First-principles data

| Crystal | Symmetry | Case | experiment | Theory | Remark | Result |
|---|---|---|---|---|---|---|
| Sr2CaPbTe4 | P2/m | +1.5% uniaxial strain along [001], other dimensions held | - | r2SCAN | - | average nearest-neighbour interatomic distance 3.283 angstrom; shortest Pb–X distance (X in the first shell) 3.284 angstrom; longest Pb–X distance (X = first-shell neighbor) 3.308 angstrom |
| ZnCuAgSiSe<sub>4</sub> | I-4 | - | - | SCAN+rVV10 | - | ΔH<sub>f</sub> -0.39 eV atom⁻¹ |
| MgCd2Sn | P4/mmm | - | - | HSE06 | without LO-TO splitting | top zone-centre optical mode 178 cm^-1 |
| ordered Li<sub>3</sub>Sb<sub>0.25</sub>As<sub>0.75</sub> | Pm-3m | - | - | PBEsol | - | ΔH<sub>f</sub> -0.68 eV atom⁻¹ |
| VMoP2 | Pmm2 | 1 + 1 superlattice | - | PBEsol | - | volume per atom 13.5 Å³ per atom |
| SrHN | Cmcm | - | - | optB88-vdW | - | volume per atom 14.9 Å³ per atom |
| ordered Zn<sub>0.75</sub>Cd<sub>0.25</sub>Se | Amm2 | - | - | PBEsol+D3 | without LO-TO splitting | top zone-centre optical mode 250 cm^-1 |
| wurtzite zinc telluride | P6<sub>3</sub>mc | +3.38% shear deformation between [0001] and [1-100] | ZnTe (P63mc): band gap 2.3 eV (nanostructure, micro-photoluminescence of single nanowires at room temperature) | GW (G0W0@r2SCAN) | - | calculated lowest direct band-gap energy E<sub>dir</sub> 2.477 eV |
| GaAg<sub>3</sub>Eu | I4mm | - | - | HSE06 | doubtful: it relaxed to a cell whose proportions differ from the given one's by over 8% | DOS within ~0.2 eV of E<sub>F</sub> 0.382 states/eV per atom; spin polarization near E<sub>F</sub> 8.01 %; maximum local spin moment 7.015 μ_B |
| ZnAuHfSc | P4mm | - | - | PBEsol | without LO-TO splitting | top zone-centre optical mode 224 cm^-1 |
| β-sodium azide | - | initially R-3m | - | WC | - | volume per atom 14.6 Å³ per atom |
| Al<sub>2</sub>NP | P3m1 | +0.5% biaxial strain parallel to (0001) | - | PBEsol | - | volume per atom 15.1 Å³ per atom |
| NaHSe | C2 | - | - | HSE06 | - | calculated band-gap energy 3.62 eV |
| SrPbS2 | P4/mmm | - | - | PET-OMAD-S (machine-learned potential) | - | volume per atom 26.2 Å³ per atom |
| PtSnHf<sub>2</sub>Se<sub>8</sub> | P3m1 | - | - | MS1 | doubtful: it includes the strain energy of another functional's geometry | ΔH<sub>f</sub> -0.86 eV atom⁻¹ |
| Ti4RhCu | P4/mmm | - | - | OFR2 | doubtful: it includes the strain energy of another functional's geometry | ΔH<sub>f</sub> -0.36 eV atom⁻¹ |
| ordered MgAl<sub>0.75</sub>Ga<sub>0.25</sub>AsO | P1 | - | - | r2SCAN | - | mean nearest-neighbor distance d<sub>NN</sub>(Al) 1.824 angstrom |
| BiTl<sub>2</sub>Ag<sub>3</sub>O<sub>6</sub> | C2/m | - | - | r2SCAN+D4 | - | ΔH<sub>f</sub> -0.67 eV atom⁻¹ |
| ordered CaSn<sub>0.5</sub>Ge<sub>0.5</sub>Se<sub>2</sub> | P2/m | - | - | HSE06 | - | volume per atom 25.9 Å³ per atom |
| PbBrI | P2<sub>1</sub>/m | +1% biaxial strain parallel to (100) | - | rVV10 | - | softest optical mode frequency at q = 0 (negative if unstable) 13.92 cm^-1 |
| CoAsS | Pca21 | - | volume 14.51 Å³/atom (diffraction) | r2SCAN | - | volume per atom 14.3 Å³ per atom |
| Sn<sub>2</sub>LaMg | P4/mmm | - | - | SCAN | - | calculated band-gap energy 0.00 eV |
| ordered Mg<sub>0.25</sub>Cd<sub>0.75</sub>S | P-43m | - | - | WC | - | ΔH<sub>f</sub> -0.86 eV atom⁻¹ |
| RbIF<sub>6</sub> | R-3 | - | - | PBEsol | - | C<sub>33</sub> 22.05 GPa; C<sub>44</sub> 4.48 GPa; Poisson's ratio (Hill) 0.249; polycrystalline longitudinal elastic wave velocity v<sub>l</sub> 2.243 km/s; polycrystalline shear wave velocity 1.296 km/s; Debye temperature Θ<sub>D</sub> from the average sound velocity 164.3 K |
| RhV<sub>4</sub> | C2/m | - | - | r2SCAN | - | softest optical mode frequency at q = 0 (negative if unstable) 147.8 cm^-1 |
| Na3Au3H4F2 | Cm | - | - | PET-MAD-S 1.6 (machine-learned potential) | - | isotropic shear modulus μ (Hill approximation) 7.64 GPa; Hill Young's modulus E<sub>H</sub> 21.04 GPa; Poisson's ratio (Hill) 0.378; polycrystalline longitudinal elastic wave velocity v<sub>l</sub> 2.439 km/s; polycrystalline shear wave velocity 1.081 km/s; Debye temperature Θ<sub>D</sub> from the average sound velocity 147.7 K |
| NbTa<sub>2</sub>CN<sub>2</sub> | Cm | - | - | r2SCAN | - | electrical resistivity at 300 K 25.8 μΩ cm |
| Ag2ZnSiS4 | Pc | -3% uniaxial strain along [001], other dimensions held | - | r2SCAN | - | softest optical mode frequency at q = 0 (negative if unstable) 31.66 cm^-1 |
| Rb2NaCaF6 | Fm-3m | - | - | PBEsol | - | isotropic shear modulus μ (Hill approximation) 13.62 GPa; Hill Young's modulus E<sub>H</sub> 36.03 GPa; C<sub>11</sub> 71.85 GPa; C<sub>12</sub> 14.78 GPa; C<sub>44</sub> 7.89 GPa; Poisson's ratio (Hill) 0.322 |
| SnHgLi<sub>2</sub>SSe<sub>3</sub> | Cm | - | - | r2SCAN | - | static dielectric constant ε<sub>0</sub> 11.5 |
| RhWO<sub>4</sub> | Cmmm | lattice fixed to that of WCrO<sub>4</sub> | - | HSE06 | - | calculated band-gap energy 0.00 eV |
| Sr2PtNi3 | R-3m | - | - | MACE-MPA-0 (machine-learned potential) | - | C<sub>44</sub> 36.14 GPa; Poisson's ratio (Hill) 0.312; polycrystalline longitudinal elastic wave velocity v<sub>l</sub> 4.027 km/s; polycrystalline shear wave velocity 2.106 km/s; Debye temperature Θ<sub>D</sub> from the average sound velocity 267.8 K |